First-principles data

SnGe2 (Pnnm) / PBE / average volume per atom: 24 Å³/atom
Cd8STe7 (Pmmm) / optB88-vdW / average volume per atom: 28 Å³/atom
HfSc3N4 (Pm-3m), +3% uniaxial strain along [001] / revPBE / average volume per atom: 12 Å³/atom
Cu5Co3 (P-6m2), at a pressure of 8 GPa / SevenNet-0 (machine-learned potential) / average volume per atom: 12 Å³/atom
YIn2Cu3O6 (C2/m) / PBEsol / average volume per atom: 14 Å³/atom
In2SeS (P-6m2) / PET-OMAD-S+D3(BJ) (machine-learned potential) / average volume per atom: 26 Å³/atom
WMo (Cmmm), -2% biaxial strain in the (010) plane / PBE / average volume per atom: 16 Å³/atom
InGaCdO4 (R3m) / PBEsol / average volume per atom: 13 Å³/atom
MgCd2O3 (P3m1) / PET-OMat-S (machine-learned potential) / average volume per atom: 15 Å³/atom
W4S3Se5 (P3m1), +3% biaxial strain in the (0001) plane / GFN1-xTB (tight binding) / average volume per atom: 19 Å³/atom
scheelite-type zirconium germanate / rigid-ion Morse (force field) / average volume per atom: 11 Å³/atom; vs experimental value: volume 10.41 Å³/atom (diffraction)
ordered Hg0.5Zn0.5Se0.5Te0.5 (R3m) / Stillinger-Weber (force field) / average volume per atom: 28 Å³/atom
RuNiSi4 (R-3m), at 12 GPa / AM05 / average volume per atom: 13 Å³/atom
Cd8Se3Te5 (Pm), -3.6% uniaxial strain along [010] / LDA / average volume per atom: 31 Å³/atom
CdO (F-43m) / PBE+D4 / average volume per atom: 17 Å³/atom; vs experimental value: CdO (Fm-3m): volume 12.95 Å³/atom (diffraction)
silicon / LDA / average volume per atom: 20 Å³/atom; vs experimental value: volume 20.02 Å³/atom (300 K, diffraction)
CaC2-type strontium carbide / optB88-vdW / average volume per atom: 19 Å³/atom; vs experimental value: volume 19.09 Å³/atom (diffraction)
Ti3MoSi3Ge (Pm), +1.5% biaxial strain in the (001) plane / PET-MAD-S 1.6 (machine-learned potential) / average volume per atom: 15 Å³/atom
Ba2SnTiO6 (Pmm2) / PBE / average volume per atom: 14 Å³/atom
vanadium digermanide (Pnma) / MACE-MPA-0 (machine-learned potential) / average volume per atom: 15 Å³/atom
ordered Zr0.5Hf0.5Si0.5Ge0.5 (Pmm2) / PET-OMat-S (machine-learned potential) / average volume per atom: 19 Å³/atom
tetragonal sodium tantalate (P4/mbm) / PBE / average volume per atom: 12 Å³/atom; vs experimental value: NaTaO3 (Pnma): volume 11.74 Å³/atom (diffraction)
VWO5 (Pmn21) / PBEsol / average volume per atom: 13 Å³/atom
CsCrP2Se7 (C2) / PBE / average volume per atom: 32 Å³/atom
MoReTe4 (P-6m2) / rev-vdW-DF2 / average volume per atom: 25 Å³/atom
AgCl (P63mc) / PET-MAD-S 1.6+D3(BJ) (machine-learned potential) / average volume per atom: 26 Å³/atom; vs experimental value: AgCl (Fm-3m): volume 21.33 Å³/atom (diffraction)
platinum dialuminide (I4/mcm) / PET-OMat-S (machine-learned potential) / average volume per atom: 16 Å³/atom; vs experimental value: PtAl2 (Fm-3m): volume 17.20 Å³/atom (diffraction)
Mo2SSe3 (P3m1) / GFN1-xTB (tight binding) (remark: doubtful: it relaxed to a cell whose proportions differ from the given one's by over 8%) / average volume per atom: 20 Å³/atom
RbLaO2 (R-3m) / PBE+D3 / average volume per atom: 20 Å³/atom; vs experimental value: volume 19.82 Å³/atom (diffraction)
NbNF (Pmn21) / PBEsol / average volume per atom: 13 Å³/atom
AlGaZnO4 (R3m), -1.5% [11-20] uniaxial strain / PET-OMat-S (machine-learned potential) / average volume per atom: 11 Å³/atom
RuCo2Si6 (P-3m1) / rev-vdW-DF2 / average volume per atom: 13 Å³/atom